{"compound": "Sn", "space_group": "Pm-3m", "method": "r2SCAN", "volume [Å³ per atom]": 29, "experiment": "Sn (I41/amd): volume 27.05 Å³/atom (diffraction)"}
{"compound": "manganite (HMnO2)", "system": "+1.5% shear strain between [100] and [010]", "method": "r2SCAN", "remark": "doubtful: the k-points may have missed a band edge, or a crossing of bands", "calculated smallest direct gap [eV]": 1.401}
{"compound": "CuIn", "space_group": "Pm-3m, cubic", "method": "PBE", "density [g/cm³]": 8.319, "mean distance to the nearest neighbour [Å]": 2.849, "lattice constant a [Å]": 3.290, "shortest distance from Cu to another atom [Å]": 2.849}
{"compound": "Sc2In2GaN5", "space_group": "R3m, rhombohedral", "method": "HSE06", "calculated smallest direct gap [eV]": 2.627}
{"compound": "NbMo5N6", "space_group": "C2/m, monoclinic", "system": "-1.5% uniaxial strain along [001]", "method": "PET-OMat-S (machine-learned potential)", "energy relative to the unstrained cell [meV/atom]": 4.339, "uniaxial stress, positive in tension [GPa]": -9.157}
{"compound": "Cd6Te5Se", "space_group": "P31m, trigonal", "system": "+2.4% biaxial strain in the (0001) plane", "method": "r2SCAN", "calculated smallest direct gap [eV]": 0.996}
{"compound": "Na4BaS2I2", "space_group": "P4/mmm, tetragonal", "method": "PBEsol", "remark": "without LO-TO splitting", "highest zone-center phonon frequency [cm⁻¹]": 284}
{"compound": "Nb4As2O", "space_group": "P-6m2, hexagonal", "system": "on the lattice of Nb4P2O", "method": "WC", "density of states within about 0.2 eV of the Fermi level [states/eV per atom]": 0.408}
{"compound": "HfZrSn2Se8", "system": "two-dimensional (2D) nanosheet", "method": "PBEsol", "remark": "without LO-TO splitting", "highest zone-center phonon frequency [cm⁻¹]": 238}
{"compound": "TaNbO5", "space_group": "Pmn21", "system": "+1.5% biaxial strain in the (010) plane, other dimensions held", "method": "HSE06@PBE", "calculated band gap [eV]": 3.9}
{"compound": "Ru2Ni", "space_group": "P4/nmm, tetragonal", "method": "r2SCAN", "density of states within about 0.2 eV of the Fermi level [states/eV per atom]": 1.237}
{"compound": "L12 ScPt3", "space_group": "Pm-3m", "method": "PBE", "volume [Å³ per atom]": 16, "experiment": "volume 15.50 Å³/atom (diffraction)"}